Calculated properties

Formula  Symmetry  System  Functional  Result  measured
Ca3Zr2Ta2O12  P-1  -  DFT (r2SCAN)  electronic permittivity 4.46; lowest optical vibration at Γ 57 cm⁻¹; highest vibration at Γ, with the longitudinal shift 867 cm⁻¹; mean frequency of the polar vibrations 111 cm⁻¹; least principal static permittivity 47.0  -
Li3CuS8  R-3  -  r2SCAN, for the best-conducting or the mean polarisation  energy of the lowest plasmon for the best-conducting or the mean polarisation 1.88 eV  -
Ag2PdO3  Cm  temperature: 900, bands: hse06, carriers: electrons, doping: 19  phonons at Γ and the response to a field (r2SCAN)  static permittivity, as AMSET was given it 15.4; polar phonon's effective energy 34 meV  -
Mn4Al3Si5  P4mm  -  DFT (r2SCAN)  shear modulus 141 GPa; Young's modulus 337 GPa  -
GaVO4  P-1  -  DFT (r2SCAN)  shear modulus 83 GPa; Young's modulus 213 GPa  -
MgIrAs  C2/m  -  r2SCAN, intrinsic part, bands filled at 300 K  spin Hall conductivity in r2SCAN 284 ħ/e S/cm; spin Hall conductivity in r2SCAN with the spin along its own flow 144 ħ/e S/cm  -
BaAg3AuCd  P-6m2  -  DFT (r2SCAN)  volume 23 Å³/atom  -
Zr4InC3  P63/mmc  -  DFT (PBEsol)  formation energy -0.9 eV/atom  -
Y2PoO2  I4/mmm  temperature: 300  Boltzmann equation in PET-MAD, on a structure that the potential relaxed and DFT didn't  share of the lattice thermal conductivity that is tunnelling between modes at 300 K by the Boltzmann equation in a learned potential 1.20 %; share of the heat-carrying phonons' scattering that is by four-phonon collisions at 300 K by the Boltzmann equation in a learned potential 9.2 %; free path beyond which half of the heat is carried at 300 K by the Boltzmann equation in a learned potential 21.7 nm; lattice thermal conductivity along a at 300 K by the Boltzmann equation in a learned potential 13.91 W/(m K); lattice thermal conductivity along b at 300 K by the Boltzmann equation in a learned potential 13.91 W/(m K); lattice thermal conductivity along c at 300 K by the Boltzmann equation in a learned potential 4.88 W/(m K)  -
Sr4BeSi3B2O14  P1  -  DFT (r2SCAN)  static dielectric constant 8  -
Cu3TiTa3O11  R-3c  temperature: 300  r2SCAN+U  lattice thermal conductivity in its best direction at 300 K by the Boltzmann equation in r2SCAN+U 1.69 W/(m K); mean lattice thermal conductivity with one isotope of each element at 300 K by the Boltzmann equation in r2SCAN+U 1.59 W/(m K); share of the heat-carrying phonons' scattering that is by four-phonon collisions at 300 K by the Boltzmann equation in r2SCAN+U 28.0 %; free path beyond which half of the heat is carried at 300 K by the Boltzmann equation in r2SCAN+U 1.6 nm; lattice thermal conductivity along a at 300 K by the Boltzmann equation in r2SCAN+U 1.52 W/(m K); lattice thermal conductivity along b at 300 K by the Boltzmann equation in r2SCAN+U 1.52 W/(m K)  -
CuAlTeS  Cc  -  hybrid DFT (HSE06)  calculated least direct gap 2.49 eV  -
KZnN(11-22) surface  P63/mmc  -  DFT (r2SCAN)  surface energy 0.3 J/m2  -
orthorhombic LaTiO3  -  -  DFT (r2SCAN)  volume 12 Å³/atom  volume 12.52 Å³/atom (diffraction)
α-BiTaO4(101) surface  -  -  DFT (r2SCAN)  surface energy 0.8 J/m2  -
Cr2Ti3GeO11  P-1  -  r2SCAN+U  shear modulus 109 GPa; Young's modulus 279 GPa  -
ZnBe2Se3  Imm2  -  DFT (r2SCAN)  formation energy -0.9 eV/atom  -
ZrB12(211) surface  Fm-3m  -  DFT (r2SCAN)  surface energy 3.0 J/m2  -
Cu3Co4AuO8  P-6m2  -  r2SCAN+U  formation energy -1.0 eV/atom  -
CsY4BiTe4  R3m  spin-orbit: if heavy  the Boltzmann equation for a metal (r2SCAN, scaled by Ziman's formula, with PBEsol's spin-orbit correction)  phonon-limited resistivity at 77 K by Ziman's formula in r2SCAN, with any correction for spin-orbit coupling 13.54 μΩ cm  -
V2Mo6MnFe(11-26) surface  R3m  -  DFT (r2SCAN)  surface energy 3.0 J/m2  -
BiSbTe2Se2  Cm  -  hybrid DFT (HSE06)  calculated least direct gap 0.98 eV  -
B3ON2F  Pnma  -  r2SCAN+rVV10  formation energy -2.0 eV/atom  -
GeSe  C2/m  -  optB86b-vdW  magnetic moment 0.0 μB/atom  -
Mo5P4Te2  R3m  -  r2SCAN+D4  density 7.56 g/cm³; states at Fermi level 0.334 per eV per atom  -
Cu4ZnPt3O8  C2/m  -  r2SCAN+U  largest atomic moment 0.67 μB; magnetisation 0.00 T; lead of parallel spins over the best other order -10 meV per magnetic atom  -
CsHgF4  C2/c  -  derived from displacements and Berry phases for the dielectric response (r2SCAN+rVV10)  lowest polar vibration 55 cm⁻¹  -
Cu7Cd6  I-43m  -  DFT (r2SCAN)  volume 16 Å³/atom  -
Ge(SeO3)2  P-3  -  DD-RSH-CAM with spin-orbit coupling  calculated band gap 5.9 eV  Ge(SeO3)2 (P21/c): band gap 5.27 eV (powder, optical diffuse reflectance)
ZrBeSi  P63/mmc  -  DFT (r2SCAN)  phonon-limited resistivity at 300 K along the best direction 13.72 μΩ cm; ratio of the highest to the lowest resistivity by direction 1.09; phonon-limited resistivity at 77 K by Ziman's formula in r2SCAN 1.23 μΩ cm; rise of the phonon-limited resistivity with temperature at 300 K in r2SCAN 0.436 % per K; Drude lifetime of the electrons at 300 K in r2SCAN 49.5 fs; plasma energy in r2SCAN 2.61 eV  -
ZnAl  P63/mmc  -  DFT (r2SCAN)  density 5.04 g/cm³; energy above competing phases 28 meV/atom; cohesive energy 2.50 eV/atom; states at Fermi level 0.33 per eV per atom  -
Y4NiRh3BiTe3  R3m  -  r2SCAN+rVV10  density 8.07 g/cm³; energy above competing phases 17 meV/atom; cohesive energy 5.26 eV/atom  -